Computed values

## platinum silicide Pt2Si3 (P63/mmc, no. 194), (0001)-oriented surface, 12.1 Å film
optB88-vdW results
calculated band gap: 0.00 eV

## silver aluminum fluoride Ag2AlF5 (P4/mmm, no. 123)
PBE+D3(BJ) results
volume: 14.4 Å³/atom

## epsilon-cobalt monosilicide
GGA-PBE results
lattice constant a: 4.430 Å
expt.: a = 4.447 Å (FeSi type (B20), X-ray diffraction)

## intermetallic LiRuZn2 (Fm-3m, no. 225), V(Zn)^0, 32-atom cell, from the pure elements
r²SCAN results
formation energy: 2.18 eV

## ordered CdS0.5Se0.5 (P3m1, no. 156), Cl(S), 1 in 9
GGA-PBEsol results
remark: doubtful: it includes the strain energy of another functional's geometry
substitution energy: 0.49 eV

## Fe2B (iron hemiboride) (I4/mcm, no. 140), (101)-oriented surface, 6.4 Å film
SevenNet-0 (machine-learned potential) results
surface energy: 2.73 J/m2

## K4CdAsP (R3m, no. 160)
LDA results
remark: doubtful: it includes the strain energy of another functional's geometry
formation energy: -0.39 eV/atom

## ordered HgAl0.5In1.5Se4 (C2, no. 5)
HSE06@PBE results
calculated band gap: 1.53 eV

## Ge4STe3 (Pm)
LDA results
formation energy: -0.12 eV/atom

## VNbCN (P3m1), neutral H interstitial, under -1.5% of biaxial strain in the (0001) plane, 36-atom cell, from the pure elements
GGA-PBEsol results
formation energy: 1.10 eV

## γ-aluminium hydride(010), 11.0 Å film
HSE06+D3(BJ) results
electron affinity: 2.98 eV

## ordered Mo0.5W0.5S2 (C2/m, no. 12)
vdW-DF-C09 results
remark: doubtful: it includes the strain energy of another functional's geometry
formation energy: -1.14 eV/atom

## intermetallic CoPtPdNi(110) (P4mm, no. 99), 7.5 Å film
GGA-PBEsol results
mean distance to the nearest neighbour: 2.520 Å
distance between the film's outermost nuclei: 5.713 Å
shortest distance between two atoms: 2.485 Å

## magnesium zinc oxide Mg2ZnO3 (P-3m1, no. 164), F(O) (next to 3 Mg and 3 Zn), under +3% of biaxial strain in the (0001) plane ({111} on the underlying cubic axes), 1 in 12
LDA results
remark: doubtful: it includes the strain energy of another functional's geometry
substitution energy: 1.38 eV

## tin niobium vanadium sulfide SnNbVS6 (Cm, no. 8)
PBE+D3(BJ) results
formation energy: -0.84 eV/atom

## platinum nickel germanide PtNiGe2 (Pmn21, no. 31)
PET-OMat-S (machine-learned potential) results
volume: 15.5 Å³/atom

## rock-salt tin(II) selenide(110), 8.4 Å film
SCAN results
surface energy: 0.18 J/m2

## titanium tantalum carbide TiTaC (Imma, no. 74), Ta(i)^0, 24-atom cell, from the pure elements
LDA results
remark: doubtful: it includes the strain energy of another functional's geometry
formation energy: 7.35 eV

## AlIn3P4 (P-43m), neutral In-on-P antisite, 32-atom cell
HSE results
remark: doubtful
calculated widest gap near the Fermi level: 0.307 eV
expt.: AlIn3P4 (alloy, P63mc): band gap = 2.05 eV (nanostructure, 300 K, cathodoluminescence)

## ordered GaP0.5As0.5 (P-4m2, no. 115), V(P)^0, 32-atom cell
revPBE results
remark: doubtful
net spin moment of the cell: 0.333 μB
largest spin moment on one atom: 0.067 μB

## ordered Mg0.25Cd0.5Zn0.125Hg0.125Te (Imm2, no. 44)
HSE06@PBE results
calculated widest gap near the Fermi level: 1.349 eV
calculated gap between filled and empty levels: 1.349 eV

## Li3As (trilithium arsenide) (P6/mmm, no. 191), Hg(Li) (2-fold site), 1 in 24
GGA-PBE results
substitution energy: 1.09 eV

## ordered NbAs0.25P0.75 (C2, no. 5), Si(P) (site 1 of 2), 8.33% Si
r²SCAN results
remark: doubtful: the average over energy may be far from the value at the Fermi level itself, and can even change the other way
density of states within about 0.4 eV of the Fermi level: 0.278 states/eV per atom

## B2NP (R3m, no. 160)
PET-OMat-S (machine-learned potential) results
volume: 8.8 Å³/atom